## VTe2 (R3m)
BEEF-vdW results
volume: 27 Å³ per atom
experiment: VTe2 (C2/m): volume 24.47 Å³/atom (diffraction)

## BaPbMo2O6 (Fm-3m)
PET-OMat-S (machine-learned potential) results
volume: 14 Å³ per atom

## B1 scandium monoselenide, -2% biaxial strain in the (001) plane
MACE-MPA-0 (machine-learned potential) results
volume: 20 Å³ per atom
experiment: unstrained ScSe (Fm-3m): volume 20.09 Å³/atom (diffraction)

## Sc2Au3In2 (R-3m)
r2SCAN+SOC results
volume: 21 Å³ per atom

## cubic La3GaO (Pm-3m, no. 221)
HSE06 hybrid DFT results
volume: 25 Å³ per atom

## hexagonal tin selenide (P6_3mc, no. 186)
r2SCAN+rVV10+SOC results
volume: 29 Å³ per atom
experiment: SnSe (Fm-3m): volume 27.27 Å³/atom (diffraction)

## tetragonal AlBAs2 (P-4m2, no. 115), -0.8% uniaxial strain along [001]
DFT (PBEsol) results
volume: 18 Å³ per atom

## cubic IrGaGe (F-43m, no. 216)
HISS results
volume: 17 Å³ per atom